First-principles data

Ir2Ga2Si (P-3m1) by PBEsol -> shear modulus 53 GPa, Young's modulus 146 GPa
Be₃SiAs₂Te₂ (P4̄m2, No. 115) by r2SCAN -> shear modulus 52 GPa, Young's modulus 126 GPa
tetragonal Pt₂Si by r2SCAN -> shear modulus 76 GPa, Young's modulus 205 GPa
LiLa₃Y₃Al₃Se₁₄ (P1, No. 1) by r²SCAN+rVV10 -> shear modulus 21 GPa, Young's modulus 56 GPa
WCoB (Pnma, No. 62) by PBEsol -> shear modulus 210 GPa, Young's modulus 527 GPa
MgRhB₄ (Cmmm, No. 65) by LDA -> shear modulus 135 GPa, Young's modulus 336 GPa
Fe₂Ni (I4/mmm, No. 139) by r2SCAN -> shear modulus 41 GPa, Young's modulus 114 GPa
Mg₄Ti₅N₉ (C2/m, No. 12) by r2SCAN -> shear modulus 179 GPa, Young's modulus 425 GPa
Ir2B (P63/mmc) by PBEsol -> shear modulus 93 GPa, Young's modulus 255 GPa
cubic perovskite SrVO₃ by r2SCAN -> shear modulus 114 GPa, Young's modulus 288 GPa; vs measured: shear modulus = 90 GPa, Young's modulus = 224 GPa
Cu3CdSi4O12 (Im-3) by r²SCAN+U -> shear modulus 176 GPa, Young's modulus 436 GPa
Tl₄TiSnO₆ (P2₁/m, No. 11) by r²SCAN+U -> shear modulus 13 GPa, Young's modulus 33 GPa